Computed values

PBE0@PBE run on gallium monotelluride, two-dimensional structure finished: valence band maximum below the vacuum level = 6.0 eV
LDA run on Y3In5N8 (space group Cmm2), -1.2% biaxial strain in the (001) plane finished: cell length a = 6.566 Å, unit-cell parameter b = 9.345 Å, unit cell dimension c = 6.598 Å, D_calc = 7.816 g/cm3, average nearest-neighbor distance = 2.300 Å, minimum distance from N to its nearest neighbors = 2.248 Å
PBE run on Ag3BO3 (space group R-3c), +1.5% biaxial strain in the (0001) plane, other dimensions held finished: computed lowest direct band-gap energy E_dir = 0.888 eV
r2SCAN run on SnPtS4 (space group P3m1), -2.4% uniaxial strain along [11-20] finished: computed VBM–CBM gap = 0.9 eV
HSE06@PBE run on trigonal ordered Cd0.25Zn0.75S (space group P3m1), at the lattice parameters of MgZn3S4 finished: computed VBM–CBM gap = 2.8 eV [experiment: Cd0.25Zn0.75S (alloy, P63mc): band gap 3.2 eV (film, optical absorption)]
PET-OMat-S (machine-learned potential) run on rhombohedral ordered ZnS0.5Se0.5 (space group R3m) finished: cell volume per atom = 22 Å³ per atom
PBE run on cubic TiPtAl2 (space group Fm-3m) finished: cell length a = 6.243 Å, D_calc = 8.106 g/cm3, average nearest-neighbor distance = 2.703 Å, minimum distance from Al to its nearest neighbors = 2.703 Å, longest Al bond length in the first coordination shell = 2.703 Å
GLLB-SC run on CsAlO2 (space group Fd-3m) finished: electron effective mass m* = 0.38 m_e
WC run on TaWN2 (space group P3m1), +2% uniaxial strain along [0001] finished: mean density of states in a window of roughly ±0.2 eV centred on EF = 0.806 states/eV per atom, Fermi velocity averaged over the Fermi surface = 2.538 10⁵ m/s
optB88-vdW run on SiSn (space group R-3m) finished: E_form = 0.3 eV atom⁻¹
PBE run on tetragonal RuNiPtAl2 (space group I4mm) finished: D_calc = 9.813 g/cm3, average nearest-neighbor distance = 2.496 Å, cell length a = 3.120 Å, unit cell dimension c = 14.21 Å, average Pt-site bond length (14 nearest neighbors) = 2.849 Å
PBE run on orthorhombic barium titanium oxide finished: computed lowest direct band-gap energy E_dir = 2.538 eV [experiment: BaTiO3 (tetragonal, P4mm): smallest direct gap 3.05 eV (single crystal, 298 K, from k^2 extrapolation, optical absorption edge)]
PBEsol run on cubic VFe3N (space group Pm-3m) (remark: doubtful) finished: D_calc = 7.584 g/cm3, average nearest-neighbor distance = 2.007 Å, cell length a = 3.706 Å, average V-site bond length (12 nearest neighbors) = 2.621 Å
PW91 run on monoclinic NbMo3As4 (space group Pm) finished: mean density of states in a window of roughly ±0.2 eV centred on EF = 0.575 states/eV per atom
PBE run on CsCl-type LiPd (space group Pm-3m) finished: average nearest-neighbor distance = 2.590 Å, cell length a = 2.991 Å, average Li-site bond length (8 nearest neighbors) = 2.590 Å [experiment: a = 2.977 Å (diffraction)]
rev-vdW-DF2 run on cubic boron nitride (space group F-43m) finished: computed lowest direct band-gap energy E_dir = 8.773 eV [experiment: BN (hexagonal (layered), P63/mmc): smallest direct gap 6.42 eV (film, 300 K, photocurrent excitation spectroscopy)]
PBEsol run on SnGe2O6 (space group C2/c) finished: cell volume per atom = 13 Å³ per atom
PBEsol run on rhombohedral Ge2ZrSnO6 (space group R3m), -1% biaxial strain parallel to (10-10) finished: unit cell dimension c = 14.45 Å, D_calc = 5.465 g/cm3, average nearest-neighbor distance = 2.000 Å, minimum distance from O to its nearest neighbors = 1.995 Å, longest O bond length in the first coordination shell = 2.197 Å, strain perpendicular to the (10-10) plane = 0.903 %
PBE run on CoV2 (space group Fm-3m) (remark: doubtful: it includes the strain energy of another functional's geometry) finished: E_form = 0.4 eV atom⁻¹
PET-OMat-S (machine-learned potential) run on monoclinic Li2WO3 (space group C2/c) (remark: doubtful: it relaxed to a cell whose proportions differ from the given one's by over 8%) finished: cell volume per atom = 10 Å³ per atom
r2SCAN run on Pb2SbNbO6 (space group Amm2) (remark: doubtful: it includes the strain energy of another functional's geometry) finished: E_form = -1.8 eV atom⁻¹
PBE run on BaSrO2 (space group R-3m), -3% biaxial strain in the (0001) plane finished: E_strain = 17.63 meV per atom, avg. in-plane stress (+ = tension) = -4.806 GPa
optB88-vdW run on cubic KPbCl3 finished: E_form = -1.7 eV atom⁻¹
PBEsol run on spinel nickel orthogermanate, +1.6% biaxial strain parallel to (001) (remark: doubtful) finished: electron effective mass m* = 0.69 m_e
HSE06 run on monoclinic NaCoZr2F11 (space group C2/m) finished: largest atomic spin magnetic moment = 2.806 Bohr magnetons
MACE-MPA-0 (machine-learned potential) run on monoclinic Ga2Al2AsSb3 (space group Pm) (remark: without LO-TO splitting) finished: top zone-centre optical mode = 302 1/cm
PBE run on rhombohedral InGaPAs (space group R3m), +0.75% biaxial strain parallel to (0001) finished: E_strain = 1.065 meV per atom, avg. in-plane stress (+ = tension) = 0.962 GPa
PBEsol run on PdPt3SiGe3 (space group Pm), -1% biaxial strain in the (001) plane finished: cell volume per atom = 16 Å³ per atom
PET-MAD-S 1.6 (machine-learned potential) run on trigonal TaSi3C4 (space group P3m1) finished: bulk modulus K = 205 GPa
GFN1-xTB (tight binding) run on orthorhombic Si2CN4 (space group Aea2), +2% biaxial strain parallel to (001) finished: electron effective mass m* = 1.49 m_e
GW (G0W0@PBEsol) run on hexagonal scandium oxysulphide (space group P63/mmc) finished: computed VBM–CBM gap = 3.9 eV
HSE06@PBE run on cadmium diiodide, two-dimensional structure, in-plane strain: +1%, biaxial finished: conduction band minimum below the vacuum level = 3.5 eV